GGA-PBEsol predicts that BaO18W6 (space group P6mm) (under biaxial strain of -1.5% in the (0001) plane) has a volume of 14 Å³/atom. PET-OMat-S (machine-learned potential) gives N2ScTi (space group R-3m) a volume of 10 Å³/atom. r²SCAN+D3(BJ) predicts that S3Se4TeW4 (space group Cm) (ε_[010] = +0.8%, uniaxial) has a volume of 20 Å³/atom. MACE-MPA-0 (machine-learned potential) predicts that MnPtSn (space group P42/mmc) has a volume of 21 Å³/atom. Measurements on MnPtSn (F-43m) find a volume of 20.47 Å³/atom (diffraction). GGA-PBEsol gives SnWO5 (space group Pmm2) (at 8 GPa) a volume of 13 Å³/atom. GGA-PBEsol predicts that SrSnSe3 (space group P63/mmc) has a volume of 27 Å³/atom. r²SCAN gives PtSe8Sn2Ti (space group C2/m) a volume of 25 Å³/atom. SCAN predicts that Sc3Ga2Al3N8 (space group Pm) has a volume of 12 Å³/atom. GGA-PBEsol gives InO4Sb3Se2 (space group Amm2) (pressure: 8 GPa) a volume of 15 Å³/atom. GGA-PBEsol predicts that HfO8TiZr2 (space group C222) (under biaxial strain of +1.2% in the (001) plane) has a volume of 13 Å³/atom. MACE-MPA-0+D3(BJ) (machine-learned potential) predicts that K2NbO6Ta (space group Pm) has a volume of 13 Å³/atom. rev-vdW-DF2 predicts that manganese thiophosphate (space group C2/m) (ε_[010] = +1.5%, uniaxial) has a volume of 20 Å³/atom. PET-OMat-S (machine-learned potential) gives Hf3TiW8 (space group R3m) (ε_[0001] = +1.6%, uniaxial) a volume of 18 Å³/atom. r²SCAN gives diindium trioxide (space group R3m) a volume of 13 Å³/atom. As measured, In2O3 (R-3c) has a volume of 12.61 Å³/atom (diffraction). LDA predicts that half-Heusler BiNiSc has a volume of 19 Å³/atom. GGA-PBEsol gives Ag3Ni2Sr (space group P6/mmm) (under biaxial strain of -1% in the (0001) plane) a volume of 18 Å³/atom.